DFT results

Formula & Space group & System & Functional & Remark & Result & lab value \\
\hline
trigonal Cd$_{5}$ZnS$_{3}$Se$_{3}$ & P3m1, No. 156 & -2.25% (10$\bar{1}$0) biaxial strain, out-of-plane dimension fixed & PBEsol & - & calculated E$_{g}$ 0.68 eV & - \\
rhombohedral WMo$_{2}$Co & R$\bar{3}$m, No. 166 & - & EAM (force field) & doubtful: it relaxed to a cell whose proportions differ from the given one's by over 8% & K$_{0}$ 133 GPa & - \\
rhombohedral Pt$_{3}$PdTe$_{8}$ & R$\bar{3}$m, No. 166 & - & HSE06+D3(BJ) & doubtful: it includes the strain energy of another functional's geometry & formation enthalpy -0.39 eV per atom & - \\
orthorhombic BaMg$_{2}$O$_{3}$ & Immm, No. 71 & - & RPA@r2SCAN & - & formation enthalpy -2.93 eV per atom & - \\
MgCd4STe4 & I-4m2 & - & PBEsol & doubtful & average electronic part of the relative permittivity 7.828; n$_{avg}$ (long-wavelength limit, mean over directions) 2.798 & - \\
monoclinic ZrS$_{3}$ & P2$_{1}$/m, No. 11 & - & r2SCAN+D3(BJ) & - & hole effective mass (harmonic mean over directions) 0.709 m_e & hole mass 0.87 m_e (along b, nano-ARPES) \\
monoclinic MgGa$_{2}$Te$_{4}$ & C2, No. 5 & - & PBEsol & - & median of the energy distribution of optical transitions 3.872 eV; energy relative to the ordered I$\bar{4}$2m structure -17.81 meV/atom & - \\
Pt3Ag5 & Cmmm & +6.75% shear strain between [100] and [010] & PET-MAD-S 1.6 (machine-learned potential) & - & strain energy 14.05 meV/atom; τ 4.218 GPa & - \\
SrMgGa4 & P6/mmm & - & vdW-DF-cx & - & density of states within about 0.2 eV of the Fermi energy 0.443 states/eV per atom & - \\
cubic Sc$_{2}$RuIr & Fm$\bar{3}$m, No. 225 & - & rev-vdW-DF2 & - & density of states within about 0.2 eV of the Fermi energy 0.446 states/eV per atom; mean carrier speed at the Fermi energy 7.510 10⁵ m/s; VRH shear modulus G 77.48 GPa; VRH Young's modulus 201.1 GPa; elastic stiffness constant C$_{11}$ 285.5 GPa; elastic stiffness constant C$_{12}$ 105.8 GPa & - \\
CuSn2Te3 & Immm & - & vdW-DF3-opt2 & - & density of states within about 0.2 eV of the Fermi energy 0.401 states/eV per atom & - \\
NbMoTe$_{4}$ & - & nanosheet & r²SCAN & - & E$_{vac}$ − E$_{F}$ 5.16 eV & - \\
tetragonal CaIrFeP$_{2}$ & I$\bar{4}$m2, No. 119 & - & MACE-MPA-0 (machine-learned potential) & without LO-TO splitting & highest-frequency Γ mode without LO–TO splitting 333 cm-1 & - \\
Sc3TiSn2N2 & P3m1 & - & PBEsol & - & elastic stiffness constant C$_{33}$ 248.4 GPa; elastic stiffness constant C$_{44}$ 82.46 GPa; Poisson's ratio (Hill) 0.227; longitudinal sound velocity v$_{l}$ (polycrystalline) 6.376 km s⁻¹; S-wave velocity of the polycrystalline material 3.791 km s⁻¹; θ$_{D}$ from elastic constants 497.6 K & - \\
tetragonal Pd$_{9}$CuSn$_{2}$ & P4/mmm, No. 123 & - & PET-OMat-S (machine-learned potential) & - & VRH shear modulus G 40.76 GPa; VRH Young's modulus 112.0 GPa; elastic stiffness constant C$_{11}$ 177.2 GPa; elastic stiffness constant C$_{12}$ 129.2 GPa; elastic stiffness constant C$_{13}$ 135.0 GPa; elastic stiffness constant C$_{33}$ 172.3 GPa & - \\
SrTiV2O8 & P-3m1 & +2.4% biaxial strain in the (11-20) plane & HSE06 & - & calculated minimum direct band gap 3.735 eV; strain energy 6.151 meV/atom; half-trace of the in-plane stress tensor (compression negative) 2.947 GPa & - \\
orthorhombic Zr$_{2}$TiNi$_{2}$Si$_{3}$ & Cmc2$_{1}$, No. 36 & - & r²SCAN & - & formation enthalpy -0.90 eV per atom & - \\
cubic Cr$_{3}$Fe & Pm$\bar{3}$n, No. 223 & - & PBEsol & doubtful & density of states within about 0.2 eV of the Fermi energy 1.613 states/eV per atom; VRH shear modulus G 138.7 GPa; VRH Young's modulus 358.5 GPa; elastic stiffness constant C$_{11}$ 522.1 GPa; elastic stiffness constant C$_{12}$ 171.6 GPa; elastic stiffness constant C$_{44}$ 118.5 GPa & - \\
trigonal InSiO$_{3}$ & P$\bar{3}$1m, No. 162 & uniaxial strain ε = -2% along [1$\bar{1}$00] & PET-OMAD-S (machine-learned potential) & - & volume 13.4 Å3/atom & - \\
hexagonal TiO$_{2}$ & P6$_{2}$22, No. 180 & - & rev-vdW-DF2 & doubtful & hole effective mass (harmonic mean over directions) 1.662 m_e & TiO2 (anatase, I41/amd): hole mass 0.8 m_e \\
cubic In$_{4}$Sn$_{4}$Bi$_{3}$Sb & P$\bar{4}$3m, No. 215 & at p = 1.5 GPa & PBEsol & doubtful & density of states within about 0.4 eV of the Fermi energy 0.317 states/eV per atom & - \\
Co3Cu3Bi2 & Amm2 & - & vdW-DF2 & - & net magnetic moment μ 0.54 μ_B/atom & - \\
monoclinic NaTlBr$_{2}$Cl$_{2}$ & Cm, No. 8 & - & B1WC & - & calculated E$_{g}$ 2.86 eV & - \\
orthorhombic SbNS$_{2}$Cl$_{6}$ & Immm, No. 71 & - & HSE06+D3 & - & volume 27.4 Å3/atom & volume 26.22 Å³/atom (diffraction) \\
TaMoS2Te2 & P3m1 & - & r2SCAN+D3(BJ) & - & density 7.495 g/cm3; average nearest-neighbor distance 2.578 angstrom; length of lattice vector a 3.392 angstrom; cell length c 26.52 angstrom; mean distance between the molybdenum site and the 6 closest atoms 2.516 angstrom & - \\
tetragonal ZrPd$_{5}$Ag$_{2}$ & I4/mmm, No. 139 & - & WC & doubtful: it includes the strain energy of another functional's geometry & formation enthalpy -0.46 eV per atom & - \\
Ni2In-type SrF2 & P63/mmc & - & PBEsol & - & photon energy at which the absorption coefficient reaches 10 μm⁻¹ 7.553 eV; power reflection coefficient at 589 nm 5.758 %; real part of the complex refractive index at 589 nm 1.631; extinction coefficient at 589 nm 0.000; real part of the complex refractive index at 193 nm 1.857; extinction coefficient at 193 nm 0.015 & SrF2 (Fm-3m): refractive index 1.429 (at 2000 nm) \\
Au4MnS4 & I-42m & - & PBEsol & - & volume 20.4 Å3/atom & - \\
monoclinic ordered MgZnSi$_{0.5}$Ge$_{0.5}$O$_{4}$ & Cm, No. 8 & at p = 16 GPa & TPSS & - & m$_{e}$* 0.33 m_e & - \\
triclinic ordered CsAl$_{0.5}$Ga$_{0.5}$C$_{2}$O$_{6}$ & P$\bar{1}$, No. 2 & uniaxial strain ε = -1% along [100] & PBEsol & - & median of the energy distribution of optical transitions 12.02 eV; strain energy 0.594 meV/atom; axial stress under uniaxial loading (tensile positive) -1.229 GPa & - \\
monoclinic C$_{26}$H$_{16}$O$_{2}$ & P2$_{1}$/c, No. 14 & - & rVV10 & doubtful: the cell isn't fully relaxed & m$_{e}$* 1.31 m_e & - \\
Ca2TiRh3 & R-3m & - & PET-OMat-S (machine-learned potential) & - & VRH shear modulus G 36.63 GPa; VRH Young's modulus 97.97 GPa; elastic stiffness constant C$_{11}$ 162.1 GPa; elastic stiffness constant C$_{12}$ 63.40 GPa; elastic stiffness constant C$_{13}$ 68.24 GPa; elastic stiffness constant C$_{33}$ 181.0 GPa & - \\